Calculated properties

Compound & Symmetry & Case & Method & Remark & Result & experiment \\
\hline
KRbNa2Se2 & P4mm & - & PBEsol & - & shear modulus (Hill average) 11.34 GPa; Young's modulus (Hill average) 28.92 GPa; elastic constant C11 40.22 GPa; elastic constant C12 6.69 GPa; elastic constant C13 16.29 GPa & - \\
MgTiZnGa & Pmmm & - & PBEsol+DMFT & - & largest lasting moment of a d shell in the paramagnet 0.292 μB; largest instantaneous moment of a d shell 1.746 μB; mass enhancement of the quasiparticles 1.280 & - \\
Na2Al2S3Se & C2 & - & MGGAC & - & hole mass (harmonic mean over directions) 1.860 m_e & - \\
PbHgS2 & P-3m1 & - & TASK & - & hole mass (harmonic mean over directions) 0.569 m_e & - \\
BeO & P42/mnm & +2% uniaxial strain along [110], other dimensions held & PET-MAD-S 1.6 (machine-learned potential) & - & lowest optical phonon at the zone centre (negative if imaginary) 184.1 cm⁻¹ & - \\
Co2Al3 & P-3m1 & - & MACE-MPA-0 (machine-learned potential) & without LO-TO splitting & top optical phonon 346 cm-1 & - \\
barium trisulfide (BaS3) & C2/m & - & r2SCAN & - & mean distance from the S site to its first shell of neighbours 2.417 Å & - \\
MgTl2ZnF6 & Fm-3m & - & vdW-DF2 & - & volume 15 Å³/atom & - \\
BaSrPtGe & R3m & - & SCAN & - & calculated band gap 0.0 eV & - \\
WSe3 & Im-3 & - & MACE-MPA-0 (machine-learned potential) & - & lowest optical phonon at the zone centre (negative if imaginary) 48.62 cm⁻¹ & - \\
Rb2ScInI2Br4 & P-1 & - & LDA & doubtful: it includes the strain energy of another functional's geometry & energy of mixing from Rb2ScInI6 and Rb2ScInBr6 in the R-3 structure -7.240 meV/atom & - \\
CsAcO2 & P63/mmc & - & PBEsol & - & energy of formation -2.6 eV/atom & - \\
AuAlS2 & Ibam & - & PET-OMat-S+D3(BJ) (machine-learned potential) & - & bulk modulus 32 GPa & - \\
strontium zirconium oxide (SrZrO3) & Imma & - & r2SCAN & - & volume 14 Å³/atom & SrZrO3 (Pnma): volume = 13.79 Å³/atom (diffraction) \\
stannite copper cadmium germanium selenide & - & uniaxial [100] strain of +1.6%, laterally clamped & PET-OMat-S+D3(BJ) (machine-learned potential) & without LO-TO splitting & top optical phonon 260 cm-1 & unstrained Cu2CdGeSe4 (Pmn21): highest zone-centre phonon = 277 cm⁻¹ (powder, 295 K, micro-Raman) \\
KLi2P & R-3m & - & PBEsol & doubtful & static permittivity 13 & - \\